DFT results

- Zn2SSe [Cm], +1% uniaxial strain along [100]: DFT (PBEsol) reciprocal of the direction-averaged inverse hole effective mass 0.345 mₑ, strain energy 0.501 meV atom⁻¹, uniaxial stress (+ tensile, − compressive) 0.843 GPa
- Sr$_{2}$CdAl$_{7}$ [P$\bar{4}$m2]: DFT (PBEsol) bulk modulus K 57 GPa
- Ni$_{2}$Cu [P$\bar{3}$m1], -1.5% (0001) biaxial strain: PET-OMat-S (machine-learned potential) strain energy 6.350 meV atom⁻¹, average in-plane stress (tensile positive) -6.352 GPa
- NiFe [Pm$\bar{3}$m]: DFT-LDA average volume per atom 10.6 Å3/atom; vs expt.: NiFe (P4/mmm): volume = 11.49 Å³/atom (diffraction)